{"formula": "gamma-Si3N4", "sg": "Fd-3m", "observed": "band gap = 4.85 eV (powder, soft X-ray emission and absorption)", "xc": "HSE06@PBE", "calculated energy band gap [eV]": 4.75}
{"formula": "NbWCN", "sg": "Pmma", "case": "-1.5% biaxial strain in the (001) plane", "xc": "DFT-PBE", "calculated energy band gap [eV]": 0.00}
{"formula": "Ti3VO8", "sg": "C2/m", "case": "-1.5% (100) biaxial strain", "xc": "DFT-PBEsol", "calculated energy band gap [eV]": 0.00}
{"formula": "HfPtSe4", "sg": "P2/m", "case": "+3% biaxial strain in the (100) plane", "xc": "DFT-r2SCAN", "remark": "doubtful: so small a gap may close between the k-points", "calculated energy band gap [eV]": 0.06}